First-principles data

wurtzite CdS (11$\bar{2}$0), 8.3-Å-thick slab by GGA-PBEsol → electron affinity 4.26 eV; vs observed: CdS (P63mc): electron affinity = 4.5 eV (n-type)
tetragonal KFe$_2$As$_2$ (1 0 1) (I4/mmm), 7.2-Å-thick slab by DFT-LDA → density of states within about 0.2 eV of the Fermi level 0.942 states/eV per atom, spin polarisation near the Fermi level -61.27 %, largest spin moment on one atom 2.026 μB
rhombohedral CdSnSb$_2$ (R3m), In dopant on a Cd site (In$_{\mathrm{Cd}}$), 1 of 7 replaced by rSCAN (remark: doubtful: it includes the strain energy of another functional's geometry) → substitution energy -0.26 eV
scrutinyite-type SnO$_2$ (1 0 0), 9.5-Å-thick slab by LAK (remark: doubtful: it includes the strain energy of another functional's geometry) → surface energy 2.04 J/m2
rhombohedral MgZnSiGeO$_6$ (R3) by PBEsol+U (remark: doubtful: it includes the strain energy of another functional's geometry) → energy of mixing from MgZnGe2O6 and MgZnSi2O6 in the R3 structure 6.931 meV/atom
tetradymite-type Sb$_2$SeTe$_2$ (R$\bar{3}$m), two-dimensional crystal, 3-layer stack by r²SCAN → electron affinity 4.30 eV
orthorhombic HfO$_2$ (0 1 0) (Pca2$_1$), 15.0-Å-thick slab by r²SCAN → electron affinity 3.24 eV; vs observed: HfO2 (phase not stated): electron affinity = 2.7 eV
monoclinic NaLiNb$_2$Br$_{12}$ (Pc) by PBE+D3(BJ) → lattice constant a 6.552 Å, lattice constant b 7.103 Å, lattice constant c 19.75 Å, β of the conventional cell 90.88 °
orthorhombic AgAl (Pmmn), neutral vacancy on the Al sublattice (V$_{\mathrm{Al}}$), -1.2% biaxial strain in the (010) plane, 32-atom supercell by GGA-PBE → density of states within about 0.4 eV of the Fermi level 0.271 states/eV per atom
rhombohedral Hf$_2$Zr$_2$N$_3$ (11$\bar{2}$0) (R3m), 8.0-Å-thick slab by PET-MAD-S 1.6 (machine-learned potential) → surface energy 2.40 J/m2
rhombohedral ordered InSe$_{0.5}$S$_{0.5}$ (R3m), As dopant on a S site (As$_{\mathrm{S}}$), 1 of 7 replaced by PBE+D3(BJ) (remark: doubtful) → substitution energy 1.56 eV
hcp Pb (0001) (P6$_3$/mmc), 17.5-Å-thick slab by optB88-vdW → surface energy 0.42 J/m2; vs observed: Pb (Fm-3m): mean surface energy = 0.56 J/m² (generally measured just below melting point)
CoNiGeSi (Pmc21), (010) surface, 11.8 Å film by GGA-PBE → density of states within about 0.2 eV of the Fermi level 0.385 states/eV per atom
trirutile-type MgTa$_2$O$_6$, neutral vacancy on the O sublattice (V$_{\mathrm{O}}$) (site 2 of 2), 36-atom supercell, referenced to the pure elements by SevenNet-0 (machine-learned potential) → defect formation energy 5.80 eV
orthorhombic Sn$_2$GeSiO$_8$ (Cmmm), neutral vacancy on the Sn sublattice (V$_{\mathrm{Sn}}$), 24-atom supercell, referenced to the pure elements by GGA-PBE (remark: doubtful) → defect formation energy 9.17 eV
monoclinic Li$_2$HfWO$_6$ (C2) by MACE-MPA-0 (machine-learned potential) → volume 12.9 Å³/atom
monoclinic TaWSi$_4$ (C2/m) by r²SCAN+SOC → density of states within about 0.4 eV of the Fermi level 0.231 states/eV per atom
rhombohedral B$_2$NP (11$\bar{2}$0) (R3m), 8.7-Å-thick slab by GGA-PBEsol → electron affinity 4.70 eV
cubic BaZrO$_3$ by GGA-PBEsol → volume 14.6 Å³/atom; vs observed: volume = 14.73 Å³/atom (diffraction)
monoclinic RbGeCl$_3$ (1 0 0) (P2$_1$/m), 10.9-Å-thick slab by HSE06@PBE → calculated band gap 4.72 eV; vs observed: bulk RbGeCl3 (P21/m): optical gap = 3.9 eV (powder, UV-visible absorption edge)
trigonal ordered MoS$_{0.5}$Se$_{1.5}$ (P3m1), In dopant on a Mo site (In$_{\mathrm{Mo}}$) (next to 6 Se), 12.5% In-doped, under -0.75% (0001) epitaxial strain by PBE+D3(BJ) → lattice constant a 3.221 Å, lattice constant c 12.80 Å, mean distance from the doped site to its 6 nearest neighbours 2.709 Å, change in volume per atom 1.664 %
monoclinic ZnWO$_4$ (0 0 1), 7.5-Å-thick slab by GGA-PBEsol (remark: doubtful: it includes the strain energy of another functional's geometry) → surface energy 1.32 J/m2
rhombohedral CaPbS$_2$ (R$\bar{3}$m) by PET-OMAD-S (machine-learned potential) (remark: without LO-TO splitting) → top optical phonon 254 cm-1
monoclinic In$_2$SbBi (0 1 0) (P2$_1$/m), 9.7-Å-thick slab by GGA-PBEsol (remark: doubtful) → density of states within about 0.2 eV of the Fermi level 0.368 states/eV per atom
MgAlB4 (Immm), neutral Mg vacancy, 24-atom cell, from the pure elements by revTPSS (remark: doubtful: it includes the strain energy of another functional's geometry) → defect formation energy 2.21 eV
tetragonal YB$_2$C$_2$ (P4/mbm) by r²SCAN → elastic constant C33 230.0 GPa, elastic constant C44 91.68 GPa, Poisson's ratio (Hill average) 0.212, longitudinal speed of sound in a polycrystal 9.041 km/s, transverse speed of sound in a polycrystal 5.463 km/s, elastic Debye temperature 828.9 K; vs observed: Debye temperature = 680 K (polycrystal, calorimetric, T^3 term of the heat capacity)
hexagonal diamond Si (11$\bar{2}$0) (P6$_3$/mmc), 9.6 Å slab, dangling bonds saturated with H by GGA-PBEsol → electron affinity 3.51 eV
InGaAlAs3 (P3m1), (11-20) surface, 10.3 Å film by r²SCAN+rVV10 → ionization energy 5.30 eV
Bi$_3$SbTe$_6$, neutral vacancy on the Te sublattice (V$_{\mathrm{Te}}$) (site 1 of 6) in a sheet, 20-atom host supercell by DFT-LDA (remark: doubtful) → electron affinity 4.56 eV
orthorhombic Hf$_3$Si$_3$N$_8$ (Imm2) by GGA-PBE (remark: doubtful) → hole mass (harmonic mean over directions) 2.052 m_e
rhombohedral WS$_2$, two-dimensional crystal, 2-layer stack by rev-vdW-DF2 (remark: doubtful) → electron affinity 4.08 eV
InAlSb2 (R3m), Ge substituting for Al, under +0.75% of biaxial strain in the (0001) plane ({111} on the underlying cubic axes), 1 in 7 by GGA-PBEsol → lattice constant a 4.518 Å, lattice constant c 21.90 Å, mean distance from the doped site to its 4 nearest neighbours 2.762 Å, change in volume per atom 0.152 %